MgMnS₄Ti (Imma)
functional: DFT-r2SCAN
V/N: 20.0 Å^3/atom

As₂CsTe₄ (P1)
functional: r2SCAN+rVV10
V/N: 37.5 Å^3/atom

Bi₂CdO₄ (I4₁/amd)
functional: DFT-HSE06
V/N: 18.1 Å^3/atom
expt.: volume = 17.49 Å³/atom (293 K, diffraction)

Ni₅Sc₆ (Immm)
functional: DFT-r2SCAN
V/N: 16.7 Å^3/atom

K2BaSnTe4 (P21212), no spin
functional: DFT-HSE06
V/N: 39.6 Å^3/atom

CrMoO₄ (C2/m)
functional: r2SCAN+U
V/N: 12.5 Å^3/atom

Co₄Mn₃Si (I4/mmm)
functional: DFT-r2SCAN
V/N: 11.2 Å^3/atom

LaMnNbO₆Sr (Pc)
functional: r2SCAN+U
V/N: 13.2 Å^3/atom

CdCoO₇P₂ (C2)
functional: r2SCAN+U
V/N: 11.5 Å^3/atom

NiPr₃Sn₇ (Amm2)
functional: DFT-r2SCAN
V/N: 26.1 Å^3/atom

Ba7SrTi8O24 (I4mm)
functional: DFT-HSE06
V/N: 12.8 Å^3/atom

Ag₂BeSe₄Sn (I4̄2m)
functional: r2SCAN+rVV10
V/N: 24.1 Å^3/atom